DFT results

DFT-PBE gives rhombohedral CaMgOS (No. 160) a volume of 16 Å³/atom.
DFT-PBEsol gives La2YScO6 (P3m1) a volume of 14 Å³/atom.
DFT (LDA) predicts that monoclinic HgCd₇S₆Se₂ (No. 8) has a volume of 25 Å³/atom.
DFT-PBEsol gives tetragonal Ba₂ZrTiO₆ (No. 99) (-3% biaxial strain in the (110) plane) a volume of 13 Å³/atom.
DFT-r2SCAN predicts that body-centered tetragonal In has a volume of 26 Å³/atom. Experimentally, In (I4/mmm) has a volume of 25.49 Å³/atom (diffraction).
DFT-r2SCAN predicts that trigonal ZrTa₅CN₅ (No. 156) has a volume of 11 Å³/atom.
DFT-PBE gives orthorhombic MnGe₃S₂Se₂ (No. 44) (-3% biaxial strain in the (001) plane) a volume of 20 Å³/atom.
PET-MAD-S 1.6 (machine-learned potential) gives Hg6S5Se (P3m1) a volume of 27 Å³/atom.
MACE-MPA-0 (machine-learned potential) gives tetragonal SnIn (No. 123) a volume of 27 Å³/atom.
MACE-MPA-0 (machine-learned potential) gives PdNiSi2 (P21/m) (-1% biaxial strain in the (001) plane) a volume of 13 Å³/atom.
EAM (force field) predicts that Fe5Co4Ni (Cmmm) (+0.8% biaxial strain in the (001) plane) has a volume of 11 Å³/atom.
MACE-MPA-0+D3(BJ) (machine-learned potential) predicts that spinel CdIn₂O₄ (No. 227) has a volume of 14 Å³/atom. In the lab, CdIn2O4 (Fd-3m) shows a volume of 13.75 Å³/atom (diffraction).
PET-MAD-S 1.6 (machine-learned potential) gives rhombohedral TaTi₄C₅ (No. 166) a volume of 10 Å³/atom.
rev-vdW-DF2 gives W2Mo2S7Se (P3m1) (at 1.5 GPa) a volume of 18 Å³/atom.
DFT-PBEsol predicts that KHgI3 (Pm-3m) has a volume of 41 Å³/atom. Experiment gives KHgI3 (Pna21) a volume of 46.80 Å³/atom (diffraction).
r2SCAN+D3(BJ)-ATM predicts that alpha-SnO (P4/nmm) (+1.5% biaxial strain in the (001) plane) has a volume of 18 Å³/atom. Measurements on unstrained SnO (P4/nmm) find a volume of 17.46 Å³/atom (diffraction).